Simulation summary

crystal; space group; theory; remark; magnetic moment per atom [μB per atom]; experimental value
TlB₃O₆; C2; r2SCAN+rVV10; -; 0.00; -
ScAlB₂; R3m; r2SCAN; -; 0.00; -
NaV₂O₄; C2/m; PBE; -; 0.00; -
Na₃LaSb₂; P2₁/m; r2SCAN+rVV10; -; 0.00; -
CaSi₂B₂O₈; P2₁/c; r2SCAN; -; 0.00; -
Cs₂InAsTe; Ima2; r2SCAN; -; 0.00; -
lithium hexafluoromanganate(IV) (Li₂MnF₆); P3̄m1; r2SCAN; the magnetic order is undecided; 0.33; -
NbI3F2; P21/m; r2SCAN+D4; -; 0.00; -
Cs4ZrSe4; I-42m; PBE; -; 0.00; -
Fe₃Pt; Fm3̄m; PBE; -; 2.22; Fe0.75Pt0.25 (Pm-3m): saturation moment per atom 2.15 μB
antimony(V) chloride (SbCl₅); P6₃/mmc; HSEsol; -; 0.00; -
NaPtTe₂; R3̄m; r2SCAN; -; 0.00; -
bismuth orthoborate (BiBO₃); P3₂; r2SCAN+rVV10; -; 0.00; -
Ti₃NbH₆; R3̄m; PBE; -; 0.05; -
LiNi₂FeO₄; P2/c; r2SCAN+U; -; 0.62; -
LiBrO3; Pnma; r2SCAN; -; 0.00; -
NaNi₄Sn₂; I4/mcm; r2SCAN+rVV10; -; 0.00; -
chromium(III) oxyhydroxide (CrO(OH)); Pca2₁; r2SCAN+rVV10; -; 0.00; -
LiLaTa₂O₇; I4̄m2; HSE06; -; 0.00; -
lithium tetrahydridoborate (LiBH₄); Cc; r2SCAN; -; 0.00; -
barium orthothiosilicate (Ba₂SiS₄); Ama2; r2SCAN+rVV10; -; 0.00; -
Hf₃Nb₂GaSn₃; P6₃/mcm; r2SCAN; -; 0.00; -
NbOBrF₂; Cm; r2SCAN+rVV10; -; 0.00; -
Rb₂NaAgF₆; Fm3̄m; r2SCAN; -; 0.00; -
SrNi₂Pd₃; P6/mmm; r2SCAN; -; 0.35; -
Ag₇Ge₂Cl₁₁; C2/m; r2SCAN; -; 0.00; -
CuZn₂AlS₄; I4̄; PBE; -; 0.00; -
Na₂Ca₃Cl₈; Pmmm; r2SCAN+rVV10; -; 0.00; -
Rb₃RhO₃; Cmcm; r2SCAN; -; 0.00; -
Mg₂MnWO₆; R3; HSE06; -; 0.00; -
Fe₂Co₄AlAs; P4/mmm; r2SCAN; -; 1.50; -
V₃B; Pm3̄n; r2SCAN; -; 0.32; -